According to r²SCANh, ordered ZnTe$_{0.5}$S$_{0.5}$ (Pna2$_{1}$) has a static dielectric constant of 9.4.
At the r²SCAN level, LaTaO4 (P2/c) shows a static dielectric constant of 16.7. Experiment gives LaTaO4 (monoclinic P21/c) a static permittivity of 21.2 (ceramic, 300 K, infrared reflectivity fit).
According to HSEsol, P (Cmc21) has a static dielectric constant of 7.4. Measurements on P (white, alpha-P4, I-43m) find a static permittivity of 4.1 (293 K).
According to r²SCAN, Nb$_{6}$HfBaK$_{3}$Rb$_{3}$O$_{21}$ (P1) has a static dielectric constant of 43.5.
According to r²SCANh, alpha-BiB3O6 (C2) has a static dielectric constant of 8.4. When it is measured, the static permittivity is 12 (α, single crystal, 298 K, component eps11, constant stress).
At the HSE06+D3 level, As$_{2}$Te$_{2}$S (R$\bar{3}$m) shows a static dielectric constant of 257.0.
According to r²SCAN+rVV10, Bi$_{2}$BaO$_{4}$ (C2/m) has a static dielectric constant of 19.4.
At the r²SCAN level, VO$_{2}$F (Cc) shows a static dielectric constant of 29.6.
At the r²SCANh level, Lu2W3O12 (Ia-3d) shows a static dielectric constant of 7.0.
At the r²SCAN+U, with HSE06's ε∞ level, FeB$_{2}$O$_{4}$ (I$\bar{4}$) shows a static dielectric constant of 12.3.
At the HSE06 level, Cu2B2TeSe3 (P21) shows a static dielectric constant of 8.9.
According to PBE0, NbZrAcO$_{6}$ (P$\bar{3}$1c) has a static dielectric constant of 24.4.